Calculated properties

formula; space group; case; theory; remark; result; experiment
Bi4Se5Te; C2/m, #12; -; DFT-LDA; doubtful: it includes the strain energy of another functional's geometry; formation energy -0.3 eV/atom; -
wurtzite AlN; P63mc; (11-20) surface, 9.4 Å film; vdW-DF-cx; doubtful: it includes the strain energy of another functional's geometry; surface energy 2.8 J/m2; -
willemite-II trisilicon tetranitride; -; neutral Si-site vacancy (V_Si), 28 atoms per supercell; DFT (PBEsol); -; "mean outward shift of the defect site's first shell of neighbours 0.118 Å; largest shift of a host atom 0.158 Å"; -
SiGeO4; Cmmm, #65; (100) slab, 6.1 Å thick; rigid-ion Morse (force field); -; surface energy 1.8 J/m2; -
BeZnSi2C2S2; -; nanosheet; vdW-DF-cx; doubtful; work function 4.3 eV; -
ZrHfO4; I-4m2, #119; (100) slab, 4.0 Å thick; DFT (PBE); -; calculated band gap 4.5 eV; -
TiNbGeSi3; C2, #5; (100) slab, 6.3 Å thick; r2SCAN meta-GGA; -; density of states within about 0.2 eV of the Fermi level 0.525 states/eV per atom; -
zinc blende aluminium phosphide; F-43m, #216; Zn-on-Al substitution (Zn_Al), 1 out of 27; HSE06 hybrid DFT; doubtful; net spin moment of the cell 1 μB; -
Na2TaNbO6; R3, #146; -; WC; -; electron effective mass 0.60 m_e; -
CoCu3; Pm-3m, #221; -; DFT (PBEsol); -; magnetic moment 0.3 μB/atom; -
Ta2Co; I4/mcm, #140; (101) slab, 7.7 Å thick; DFT (PBE); -; "mean distance to the nearest neighbour 2.490 Å; distance between the film's outermost nuclei 6.146 Å; shortest distance between two atoms 2.403 Å"; -
BaPtSi; -; (001) film, about 10 Å thick (on the ordered crystal's own axes), with Ga for the outermost Pt; DFT-LDA; -; work function 3.3 eV; -
TaW2MoN4; P3m1; -; PET-MAD-S 1.6 (machine-learned potential); -; lowest optical phonon at the zone centre (negative if imaginary) 72.19 cm⁻¹; -
beta-molybdenum diboride; -; -; DFT (PBE); -; volume 9 Å³/atom; MoB2 (P6/mmm): volume = 8.27 Å³/atom (diffraction)
SrPtSi; P213, #198; K-on-Sr substitution (K_Sr), 1 out of 8; DFT (PBEsol); -; substitution energy 1.7 eV; -
Al5InP5As; R3, #146; -; DFT (PBE); -; "density 3.002 g/cm³; mean distance to the nearest neighbour 2.404 Å; lattice constant a 6.859 Å; lattice constant c 19.53 Å; mean distance from In to its 4 nearest neighbours 2.555 Å; mean distance from Al to its 4 nearest neighbours 2.407 Å"; -